crystal	space group	system	functional	remark	result	lab value
Ga2Te5	Cmc21	2D sheet, thickness 1 layer	HISS	-	computed smallest direct gap 1.887 eV; hole mass (harmonic mean over directions) 0.408 m_e	Ga2Te5 (I4/m): smallest direct gap 1.36 eV (film, optical absorption corrected for scattering)
Cu2ZnSiSSe3	Cm	-	DFT-HSE06	-	computed smallest direct gap 1.779 eV	-
InAl3P4	Cm	(010) facet, thickness t = 9.8 Å	r²SCAN+D4	-	computed smallest direct gap 2.241 eV	-
In2Ga3As2Sb3	Imm2	-	DFT-HSE06	-	computed smallest direct gap 0.311 eV	-
Na2CdSnS4	I-4	(100) facet, thickness t = 9.7 Å	DFT-HSE06	-	computed smallest direct gap 3.113 eV	-
GaAl4AsSb4	Imm2	-	vdW-DF3-opt2	-	computed smallest direct gap 0.542 eV	-
CaLa2ZrO6	R-3	(11-20) surface, 8.9 Å film	HISS+SOC	-	computed smallest direct gap 5.393 eV	-
NaHgF3	R3c	-	DFT-PBEsol	doubtful: two programs disagree under PBEsol	computed smallest direct gap 1.475 eV	-
RbSrCl2Br	P4/mbm	(100) surface, 3.8 Å film	sX-LDA	-	computed smallest direct gap 4.764 eV	-
HBiSe2O6	Cc	sheet, 2 layers	HSE06+D3	-	computed smallest direct gap 4.835 eV	-
Ga5P4Sb	Cm	(010) facet, thickness t = 3.9 Å	DFT-HSE06	-	computed smallest direct gap 2.529 eV	-
In5Ga3Te4Se4	Cm	-	HSE12s	-	computed smallest direct gap 0.895 eV; hole mass (harmonic mean over directions) 0.342 m_e	-
InGaSe2	Imm2	2D sheet, 2-layer	rev-vdW-DF2	-	computed smallest direct gap 1.105 eV	-
Cs2PdSb2	Cmcm	(010) facet, thickness t = 7.5 Å	HISS	-	computed smallest direct gap 1.773 eV	-
CsHg2GaSe4	I222	(001) facet, thickness t = 9.1 Å	DFT-HSE06	-	computed smallest direct gap 2.753 eV	-
LuCuO2	R-3m	(11-20) facet, thickness t = 3.4 Å	r²SCAN+rVV10	-	computed smallest direct gap 2.499 eV	-
Y2Te3	Fddd	(001) facet, thickness t = 19.3 Å	DFT-HSE06	-	computed smallest direct gap 1.544 eV	-
KTlCu2Cl4	I222	-	DFT-PBEsol	-	computed smallest direct gap 2.759 eV	-
LaBrI2	P21/m	(001) facet, thickness t = 22.5 Å	DFT-HSE06	-	computed smallest direct gap 3.624 eV	-
α-cristobalite BeF2	P41212	(001) surface, 8.3 Å film	HSE12	-	computed smallest direct gap 9.673 eV	-
WMo2S6	Cm	-	HSE12+SOC	-	computed smallest direct gap 1.518 eV; hole mass (harmonic mean over directions) 0.720 m_e	-
Bi2SO6	C2/c	(001) surface, 11.7 Å film	HISS	-	computed smallest direct gap 5.129 eV	-
RbKSb2S4	C2	(100) facet, thickness t = 7.6 Å	DFT-PBEsol	-	computed smallest direct gap 1.792 eV	-
Sr2HfS4	Pbam	(100) facet, thickness t = 18.2 Å	HSE12s+SOC	-	computed smallest direct gap 2.462 eV	-